Calculated properties

* rutile germanium dioxide, ion: Cu, by: interstitial: the learned potential PET-MAD (on structures that it relaxed and DFT didn't) Cu interstitial migration barrier (MLIP) 0.21 eV, MLIP copper interstitial migration energy for three-dimensional diffusion 1.76 eV
* ⅔ OH + ⅓ F on diamond (111) at +1% strain: our DFT code (r²SCAN) surface ionization potential 6.10 eV, electron affinity (E$_{vac}$ − E$_{C}$) 1.79 eV
* (2/3 ML P + 1/3 ML Cl)/Ge(111) under an applied strain of +2.5%: our DFT code (LDA) (remark: counted from the hydrogen-terminated face) change in surface stress 2.23 N/m
* MnF2 [P-3m1]: r²SCAN+rVV10 crystal density 4.01 g cm⁻³, energy relative to competing phases 111 meV per atom, cohesive energy per atom 4.54 eV per atom [measured: MnF2 (P42/mnm): cohesive energy = 294 kcal/mol (total bonding energy per mole of formula units); MnF2 (rutile, P42/mnm): density = 3.924 g/cm³ (293 K, X-ray)]
* ZrAl$_{4}$ [Imma, orthorhombic]: r²SCAN magnetization M 0.00 μ_B/atom
* barium monosilicide [Pnma, orthorhombic]: GGA-PBE crystal density 4.40 g cm⁻³, energy relative to competing phases 11 meV per atom, cohesive energy per atom 3.66 eV per atom, DOS(E$_{F}$) 0.23 per eV per atom [measured: BaSi (Cmcm): density = 4.433 g/cm³ (X-ray)]
* CsZnSb [P63/mmc]: r²SCAN+rVV10 formation energy -0.50 eV per atom
* B33 ZrAl, helium at an interstitial site: LDA E$_{b}$ of one added He atom -1.78 eV, ΔV on adding one He atom 3.6 Å^3, change in the cell's net magnetic moment due to a single helium interstitial 0.00 μ_B
* CsHg [R-3m]: r²SCAN+rVV10 volume 54.8 A^3/atom
* YHf$_{2}$W$_{3}$Re$_{3}$ [P-3m1, trigonal], (0001) surface plane, alternative slab cut: r²SCAN specific surface energy 2.41 J m⁻²
* strontium selenogallate [Cccm, orthorhombic]: HSE06+D3 theoretical E$_{g}$ 2.75 eV
* CaAu [Pnma, orthorhombic]: GGA-PBE crystal density 7.65 g cm⁻³, energy relative to competing phases -41 meV per atom, cohesive energy per atom 3.29 eV per atom, DOS(E$_{F}$) 0.49 per eV per atom
* Si: silicon with 1 Cu, 1 Si and 2 H added, in charge state +1, structure 165933: r²SCAN energy relative to the starting structure -2.20 eV
* LiBa$_{3}$Pd$_{6}$Ag$_{2}$ [R-3m, rhombohedral], (0001) surface plane: r²SCAN WF 2.18 eV
* KLaTiO4 [P4/nmm]: HSE theoretical lowest direct bandgap 4.25 eV [measured: band gap = 4.09 eV (powder)]
* TlTeF$_{5}$ [Pnma, orthorhombic]: r²SCAN volume 17.6 A^3/atom [measured: volume = 17.93 Å³/atom (diffraction)]
* bismuth zinc titanate [I4mm, tetragonal]: r²SCAN+D4 crystal density 7.92 g cm⁻³, energy relative to competing phases 50 meV per atom
* Nb-doped MoS$_{2}$ (10^20.55 cm⁻³) grown at 1100 °C with an anion share of 0.8: HSE06 defect energies with mass action (remark: an upper limit) log10 of the compensating charge density in cm⁻³ 12
* YCuOSe [P4/nmm, tetragonal], (001) surface plane: the study of adsorption in HSE06+D4 (starting from r²SCAN+rVV10's structures) adsorption energy E$_{ads}$ of CO calculated using HSE06 with the D4 dispersion correction -0.66 eV
* K$_{2}$HfI$_{6}$ [R-3, rhombohedral]: r²SCAN+rVV10 magnetization M 0.00 μ_B/atom
* InSnF$_{3}$ [R-3, rhombohedral]: optB86b-vdW formation energy -2.09 eV per atom
* palladium on the (0001) face of ruthenium at 90 °C: VASP (RPBE) minimum energy change for swapping with a second-layer atom 1.00 eV, desorption temperature (T$_{d}$) 329 K, coverage of CO 0.26 ML
* C: diamond with 1 B and 1 S added, and 4 C removed, structure e72535: our DFT code (PBEsol) energy relative to the starting structure -0.96 eV
* LiLaGe [P-62m, hexagonal], (11-21) surface plane: GGA-PBE specific surface energy 0.86 J m⁻²
* TiPt$_{2}$H [I-4m2, tetragonal]: r²SCAN formation energy -0.53 eV per atom
* AlHF$_{2}$ [C2/c, monoclinic]: r²SCAN crystal density 2.68 g cm⁻³, energy relative to competing phases 31 meV per atom, cohesive energy per atom 4.49 eV per atom
* cubic CsSnCl3 [Pm-3m]: the study of doping limits (r²SCAN+rVV10, against HSE06's band edges) n-type Fermi-level limit below E$_{C}$ 1.54 eV
* CdSc2O4 [Fd-3m]: r²SCAN ε(0) 15.3
* YThRu2 [Pm-3m]: r²SCAN+rVV10 volume 20.8 A^3/atom
* CaSbO$_{2}$I [Cmcm, orthorhombic]: r²SCAN volume 20.6 A^3/atom
* NaTh$_{4}$Co$_{4}$ [Pmmn, orthorhombic]: r²SCAN+rVV10 magnetization M 0.00 μ_B/atom
* Ca$_{3}$Cu$_{2}$Si$_{2}$ [P-3m1, trigonal], (0001) surface plane: r²SCAN specific surface energy 0.29 J m⁻²